Calculated properties

According to LDA, TiO2 (titanium dioxide) [P63/mmc, #194] has a calculated band gap of 3.34 eV. As measured, TiO2 (TiO2(B)) has a band gap of 3.0 eV (n-type).

According to HSE, the scandium aluminum gallium oxide ScAlGa6O12 [P1, #1] (+0.75% equibiaxial strain in (001)) has a calculated band gap of 4.17 eV.

At the GGA-PBEsol level, ordered Hf0.25Zr0.75Se2 [P-43m, #215] shows a calculated band gap of 0.42 eV.

According to PBE0@PBE, AlBaGeH [P3m1, #156] (-1.5% [0001] uniaxial strain) has a calculated band gap of 1.64 eV.

At the PBE0@PBE level, YLuO3 [P63/mmc] (-1.2% uniaxial strain along [0001]) shows a calculated band gap of 5.81 eV.

According to GGA-PBEsol, SnGe2SiO8 [C2/m, #12] (+1% [001] uniaxial strain) has a calculated band gap of 1.82 eV.

At the PBE+D3(BJ) level, Zr3VSSe7 [P3m1, #156] (at the lattice parameters of HfZr3SSe7) shows a calculated band gap of 0.00 eV.

At the GGA-PBE level, WZ indium phosphide shows a calculated band gap of 0.52 eV. Measurements on InP (P63mc) find a band gap of 1.42 eV (nanostructure, 300 K, photoluminescence).

According to LDA, the beryllium copper oxide BeCu3O4 [P3m1, #156] has a calculated band gap of 0.00 eV.

At the HSEsol level, alpha-germanium telluride shows a calculated band gap of 0.64 eV. In experiments on it, the optical gap is 0.8 eV (crystalline, approximate absorption edge, probably Burstein-shifted above the true gap).

According to HSE06@PBE, the indium gallium aluminum oxide InGaAl2O6 [Cm, #8] has a calculated band gap of 4.39 eV.

At the HSE06@PBE level, ordered Cd0.5Mg0.5Te [P3m1, #156] (+1.6% equibiaxial strain in (0001)) shows a calculated band gap of 2.00 eV.

According to r²SCAN, Hf4CN [I-4m2, #119] (-2.25% equibiaxial strain in (001)) has a calculated band gap of 0.00 eV.

At the GGA-PBE level, AuCu9Ga2 [P3m1] (+1.6% biaxial strain in the (0001) plane, other dimensions held) shows a calculated band gap of 0.00 eV.

According to GW (G₀W₀@PBE), Al3GaSb4 [P-43m] (+2% biaxial strain in the (001) plane) has a calculated band gap of 0.83 eV.

At the r²SCAN+rVV10 level, the indium gallium aluminum phosphide InGaAlP3 [P3m1, #156] (-2.25% uniaxial deformation along [1-100], cell otherwise fixed) shows a calculated band gap of 1.38 eV.

According to GGA-PBEsol, Pt8Bi2Te [P4/mmm] has a calculated band gap of 0.00 eV.

At the HSEsol level, Ga2In2SeTe3 [Fmm2, #42] (-2.25% equibiaxial strain in (001)) (remark: doubtful: the step to a band edge, which was taken from another method's bands, may not hold here) shows a calculated band gap of 0.00 eV.

According to SCAN, beta-Mn2V2O7 [C2/m] has a calculated band gap of 0.35 eV. When it is measured, the band gap is 1.75 eV (beta, monoclinic thortveitite-like, powder, UV-vis diffuse reflectance).

According to PW91, the lead palladium sulfide PbPdS2 [Imma, #74] (under 2 GPa) has a calculated band gap of 0.00 eV.

At the AM05 level, the tantalum vanadium niobium oxide Ta2VNbO10 [Amm2, #38] shows a calculated band gap of 1.89 eV.

At the LDA level, cubic cesium lead fluoride [Pm-3m, #221] (+2% equibiaxial strain in (001)) shows a calculated band gap of 2.31 eV.

At the GGA-PBE level, Si2CGe [Cm, #8] shows a calculated band gap of 0.00 eV.

According to rev-vdW-DF2, TaBiP2Cl2 [P-6m2, #187] has a calculated band gap of 0.00 eV.

At the GGA-PBEsol level, phenacite-type germanium nitride ((0001) biaxial strain, ε∥ = +3%, ε⊥ = 0) shows a calculated band gap of 1.30 eV.

According to GGA-PBE, FeSi-type ruthenium monosilicide has a calculated band gap of 0.22 eV. Experiment gives it a band gap of 0.26 eV (electrical transport).

According to GGA-PBEsol, cubic titanium carbide (under 2.5 GPa) has a calculated band gap of 0.00 eV.

According to PBEsol+D3(BJ), In2SSe2 [P-3m1] (remark: doubtful: the gap is so narrow that the bands may be crossed or inverted) has a calculated band gap of 0.14 eV.

At the GGA-PBEsol level, In2GaScN4 [I-4] (+2.4% biaxial strain in the (100) plane, other dimensions held) shows a calculated band gap of 1.33 eV.

At the LDA level, MgHgIn4S8 [F-43m] (+4.5% biaxial strain in the (110) plane) shows a calculated band gap of 0.16 eV.

At the HSEsol level, cubic potassium hexabromoselenate [Fm-3m, #225] shows a calculated band gap of 2.51 eV.

According to rVV10, Pb4NF4Cl [Cm] (on the lattice of Sn4NF4Cl) has a calculated band gap of 1.54 eV.